Simulation summary

Formula	Space group	measured	Theory	Formation enthalpy [eV atom⁻¹]
Ga15SbN16	Im-3m, no. 229	-	r2SCANh	-0.06
C4N6	Cmce, no. 64	-	r²SCAN	0.71
Cu16Cd7SnSi8Se24S8	Cm, no. 8	-	r2SCANh	-0.54
Ho2Pd2Pb	Cmmm, no. 65	-	r²SCAN	-0.90
cubic perovskite strontium germanate	-	-	HSE	-2.27
MgHgSi2P4	I-4, no. 82	-	r2SCANh	-0.34
Tb2FeSi2	C2/m, no. 12	-	r2SCAN+rVV10	-0.72
post-perovskite calcium stannate	-	-	r²SCAN	-2.47
beta-Li3PO4	Pmn21	formation enthalpy -2096 kJ/mol (powder, 298.15 K, evaluated thermochemical data)	r²SCAN	-2.59
Mg36TcIr17	P4/mmm	-	r²SCAN	-0.31
HfZn15Sn16Sb16P16	P1, no. 1	-	r2SCAN+rVV10	-0.13
bytízite (Cu3SbSe3)	-	formation enthalpy -164 kJ/mol (powder, 298 K, EMF)	r²SCAN	-0.18
Mg5Pd6Bi	Cmmm, no. 65	-	r²SCAN	-0.62
CdZn2O3	Cc, no. 9	-	HSE	-1.34
In4C3	I-43d, no. 220	-	r2SCAN+rVV10	0.95
Ni7Ge4	Cmcm, no. 63	-	r²SCAN	-0.25